Simulation summary

Crystal & Space group & System & Functional & Remark & Result & expt. \\
\hline
BaPb$_2$Sn$_3$O$_9$ & P4/mmm & +1% biaxial strain in the (001) plane & DFT-PBE & - & cell volume per atom 14.5 Å3/atom & - \\
β-tin Si & I41/amd & +1.5% uniaxial strain along [110] & GFN1-xTB (tight binding) & without LO-TO splitting & highest optical phonon frequency at Γ 284 cm⁻¹ & unstrained Si (diamond cubic, Fd-3m): highest zone-centre phonon 520 cm⁻¹ (single crystal, micro-Raman) \\